DFT results

[PBE0] Tl₃SbS₃ (R3m): theoretical VBM–CBM gap = 2.66 eV; vs lab value: band gap 1.8 eV
[HSE06] PbLaAuSeTe2 (Cmcm): theoretical VBM–CBM gap = 1.24 eV
[r²SCAN+SOC] Hf₂Ge (I4/mcm), +4.5% axial strain in the [100] direction: theoretical VBM–CBM gap = 0.00 eV; vs lab value: unstrained Hf2Ge (I4/mcm): band gap 0 eV (metallic, no gap)
[PBEsol] HfTi₂ZrN₄ (P3m1), keeping the HfTi₂MoN₄ lattice: theoretical VBM–CBM gap = 0.00 eV
[HSE06] HgSc₂Se₄ (P4̄2m): theoretical VBM–CBM gap = 1.89 eV
[HSE06] Na₂PbGeSe₄ (Cm), ε_biax = +2.25% in the (010) plane: theoretical VBM–CBM gap = 2.03 eV
[N12] Ir₂CoNi (C2/m), +1.5% strain along the [100] axis, no transverse cell relaxation: theoretical VBM–CBM gap = 0.00 eV
[sX-LDA] MgTa₂C (P6₃/mmc): theoretical VBM–CBM gap = 0.00 eV
[PBEsol] SiSn (P-6m2), +2% biaxial strain in the (0001) plane, other dimensions held: theoretical VBM–CBM gap = 0.00 eV
[HISS] FeS (P4/nmm), +2% axial strain in the [100] direction: theoretical VBM–CBM gap = 0.00 eV; vs lab value: unstrained FeS (hexagonal troilite, P-62c): band gap 0.04 eV
[HSEsol] NiPtSn₂ (P3̄m1), keeping the NiPtBi₂ lattice: theoretical VBM–CBM gap = 0.00 eV
[MS2] SrHfNbVO8 (Cm): theoretical VBM–CBM gap = 3.71 eV
[HSE06] InAlN₂ (Pmc2₁), -2.4% (010) biaxial strain, out-of-plane dimension fixed: theoretical VBM–CBM gap = 2.74 eV; vs lab value: Al0.5In0.5N (alloy, wurtzite, P63mc): optical gap 2.56 eV (film, sputtered on sapphire, degenerate n-type 10^20-10^21 cm-3, Burstein-Moss shifted)
[HSE06] BeHg₂Zn₂Se₅ (I4̄m2), -2.4% axial strain in the [100] direction: theoretical VBM–CBM gap = 1.26 eV
[PBEsol] Al₄BAs₅ (R3m): theoretical VBM–CBM gap = 0.35 eV
[SCAN0] MgZn₃S₂Te₂ (R3m): theoretical VBM–CBM gap = 2.32 eV